r2SCAN+U gives Zn10Ni3O16 in C2/m, no. 12 a heat of formation of -1.35 eV per atom.
DFT (r2SCAN) predicts that Al2Te3 in Cmc21 has a heat of formation of -0.51 eV per atom. Experimentally, Al2Te3 (phase not stated) has a formation enthalpy of -78 kcal/mol (298 K, combustion microbomb calorimetry).
DFT (r2SCAN) predicts that Nb5MoB12 in P6/mmm, no. 191 has a heat of formation of -0.67 eV per atom.
DFT (r2SCAN) predicts that Tl2Si2O7 in C2/m, no. 12 has a heat of formation of -1.99 eV per atom.
r2SCAN+rVV10 predicts that HfZrCl8 in P2, no. 3 has a heat of formation of -2.17 eV per atom.
DFT (r2SCAN) predicts that Cs8CdIn10 in P4/nnc, no. 126 has a heat of formation of -0.25 eV per atom.
DFT (r2SCAN) predicts that Cs2Au5In8 in R-3m has a heat of formation of -0.30 eV per atom.
DFT (r2SCAN) predicts that Zn4Sn2SeS3Cl8 in P2/c has a heat of formation of -1.05 eV per atom.
DFT (r2SCAN) predicts that Be2GeS4 in Pmn21 has a heat of formation of -0.82 eV per atom.
vdW-DF-cx predicts that 1T-iridium ditelluride has a heat of formation of -0.23 eV per atom.
DFT (r2SCAN) predicts that Ba2LaAuO4(O2) in Pc has a heat of formation of -2.23 eV per atom.
DFT (r2SCAN) predicts that SnI2 (tin diiodide) in P42/mnm, no. 136 has a heat of formation of -0.50 eV per atom. Experimentally, SnI2 (C2/m) has a formation enthalpy of -143.9 kJ/mol (298 K).
r2SCAN+rVV10 gives NdOF (neodymium oxyfluoride) in Pnma, no. 62 a heat of formation of -4.14 eV per atom. As measured, NdOF (R-3m) has a formation enthalpy of -1202 kJ/mol (powder, 298 K, oxide melt drop solution calorimetry).
r2SCAN+rVV10 gives Sc5Bi4Te in I4/m, no. 87 a heat of formation of -0.96 eV per atom.
DFT (r2SCAN) predicts that VRe in Pm-3m, no. 221 has a heat of formation of -0.44 eV per atom.
r2SCAN+rVV10 predicts that Tl2Sn2TeS4 in C2/c, no. 15 has a heat of formation of -0.47 eV per atom.
DFT (r2SCAN) gives CsPt9AgGeSb2 in Amm2 a heat of formation of -0.28 eV per atom.
DFT (r2SCAN) gives Cs6MgTl6Sn6 in R-3 a heat of formation of -0.25 eV per atom.
DFT (r2SCAN) predicts that NaZnSnAs in P212121 has a heat of formation of -0.29 eV per atom.
DFT (r2SCAN) gives MoAlSi in P3212, no. 153 a heat of formation of -0.41 eV per atom.
DFT (r2SCAN) gives Na2NiHfO4 in P2/m a heat of formation of -2.39 eV per atom.
DFT (LDA) gives LiSrAl3 in I-4m2 a heat of formation of -0.21 eV per atom.
r2SCAN+U predicts that Ag2NiSnO4 in P2/m, no. 10 has a heat of formation of -1.16 eV per atom.
vdW-DF-cx predicts that HfPo2Te3 in Cmcm, no. 63 has a heat of formation of -0.38 eV per atom.
HSE06+D3 predicts that AgZn2AlSe4 in I-4, no. 82 has a heat of formation of -0.75 eV per atom.
DFT (r2SCAN) gives LiCa3Y4Ir16 in P-43m, no. 215 a heat of formation of -0.68 eV per atom.
DFT (r2SCAN) gives MgHfS3 in R-3, no. 148 a heat of formation of -1.72 eV per atom.
DFT (r2SCAN) predicts that PdSi12As6 in R-3 has a heat of formation of -0.02 eV per atom.
DFT (r2SCAN) predicts that Mg4Ti7VO16 in R-3m, no. 166 has a heat of formation of -3.08 eV per atom.
r2SCANh gives Pb4La4Ti7O24 in R3, no. 146 a heat of formation of -3.04 eV per atom.
r2SCAN+rVV10 gives K3Bi2InS6 in R-3m a heat of formation of -1.00 eV per atom.
DFT (LDA) predicts that HgCdI4 (cadmium tetraiodomercurate) in I-4, no. 82 has a heat of formation of -0.38 eV per atom.